Simulation summary

Sc5In4Ge (#123), -1.5% biaxial strain in the (110) plane by GGA-PBEsol => volume 20.5 Å³ per atom
Mo6SnPb (Pm-3) by r²SCAN => volume 16.9 Å³ per atom
Sn8TeO7 (#8) by r2SCAN+rVV10 => volume 22.5 Å³ per atom
Mg7MnO8 (#123), -1% uniaxial strain along [110] by MACE-MPA-0+D3(BJ) (machine-learned potential) => volume 9.6 Å³ per atom
Zn4HgSeTe4 (P1) by Stillinger-Weber (force field) => volume 28.2 Å³ per atom
BaIn4Bi2 (#12) by r²SCAN => volume 31.9 Å³ per atom
Li3N (P6/mmm), -2% biaxial strain in the (0001) plane by GGA-PBEsol => volume 10.4 Å³ per atom; vs experiment: unstrained Li3N (P6/mmm): volume 11.36 Å³/atom (diffraction)
B2Al2NP3 (#156) by WC => volume 13.4 Å³ per atom
Sr2RuCoO6 (#12) by GGA-PBEsol => volume 11.2 Å³ per atom
Sn8Pb (#139) by GGA-PBEsol => volume 26.9 Å³ per atom
PbGe2Si5 (Pmm2), at 4 GPa by r²SCAN => volume 21.7 Å³ per atom
NbRh2Cu3Al2 (#156) by GGA-PBEsol => volume 14.3 Å³ per atom
La2Si2O7 (P21) by r2SCAN+D3(BJ) => volume 11.4 Å³ per atom; vs experiment: La2Si2O7 (P-1): volume 13.17 Å³/atom (diffraction)
Ru (#229) by r²SCAN => volume 14.0 Å³ per atom; vs experiment: Ru (P63/mmc): volume 13.57 Å³/atom (diffraction)
SrAgAl (#189) by HSE06 => volume 25.4 Å³ per atom
MgAt2 (#122) by r²SCAN => volume 46.0 Å³ per atom